Q: What does MACE-MPA-0 (machine-learned potential) give for Cd2MgZn3O6 (space group Cm, No. 8)?
A: The bulk modulus B is 107 GPa.

Q: What does HSE06@PBE give for the (11-20) surface of Ca2NBr (space group R-3m, No. 166) (3.7 Å thick film)?
A: The ionization energy is 3.63 eV.

Q: What does PBE+rVV10L+U give for a free-standing 2D crystal of Cr2Br3Cl3?
A: The magnetic moment is 0.75 μB per atom.

Task: estimate the HSE06@PBE result for a free-standing 2D crystal of WSeS (space group C2/m, No. 12) (2-layer slab).
Answer: calculated minimum direct band gap 2.111 eV
When WSeS (alloy, P63/mmc) is measured, the optical gap is 1.77 eV (1 layer, micro-photoluminescence peak).

Q: What does r²SCAN give for a neutral Hf vacancy (VHf) in rock-salt HfC (32-atom simulation cell, C-rich chemical potentials)?
A: The formation enthalpy is 7.24 eV.

Q: What does PET-MAD-S 1.6 (machine-learned potential) give for α-Ta2C?
A: The V/N is 13.8 Å^3/atom.
In experiments on it, the volume is 13.77 Å³/atom (293 K, diffraction).

Q: What does PBE give for ZrOTe (space group P213)?
A: The V/N is 18.8 Å^3/atom.

Task: estimate the PBE result for the (0 1 0) surface of HfZrSi2 (space group P2_1/m, No. 11) (3.8 Å thick film).
Answer: E_vac − E_F 3.93 eV

Q: What does LDA give for Cl on the Se site (ClSe) (next to 3 In) in In3GaSe2S2 (space group R3m, No. 160) (1 in every 8 substituted) (remark: doubtful: the moment doesn't fit the electron count, so bands are partly filled on this k-mesh)?
A: The net magnetic moment of the simulation cell (spin only) is 0.649 Bohr magnetons and the largest on-site spin moment is 0.104 Bohr magnetons.

Q: What does rev-vdW-DF2 give for As on the S site (AsS) in Pt2SSe2Te (space group P3m1, No. 156) (1 in every 4 substituted)?
A: The N(E) within ~0.4 eV of E_F is 0.284 states/eV per atom.

Q: What does LDA give for the (1 1 0) surface of LiSi2N3 (space group Cmc2_1, No. 36) (13.7 Å thick film)?
A: The calculated band gap is 3.61 eV.
As measured, bulk LiSi2N3 (Cmc21) has an optical gap of 6.4 eV (the energy of exciton creation, at an unstated temperature, by diffuse reflectance).

Task: estimate the MACE-MPA-0+D3(BJ) (machine-learned potential) result for TiNiSi (space group F-43m).
Answer: wavenumber of the lowest-lying optical phonon at the Brillouin zone centre (negative if imaginary) 257.1 1/cm

Q: What does r²SCAN give for TaNbC (space group Cm, No. 8)?
A: The unit-cell edge length a is 5.420 Å, the lattice constant b is 9.389 Å, the lattice constant c is 4.928 Å and the conventional unit cell angle β is 90.00 °.

Q: What does PBEsol give for CdZn2O3 (space group P3m1, No. 156)?
A: The calculated HOMO-LUMO gap is 0.000 eV.

Task: estimate the PBE result for neutral interstitial O (O_{i}) in TaNbN (space group P31m, No. 157) (pure-element reservoirs, 27-atom supercell) (remark: doubtful: it includes the strain energy of another functional's geometry).
Answer: formation enthalpy -1.14 eV

Task: estimate the PBE result for the (0 1 0) surface of TiSiO4 (space group Cmmm, No. 65) (9.5 Å thick film).
Answer: calculated band gap 0.58 eV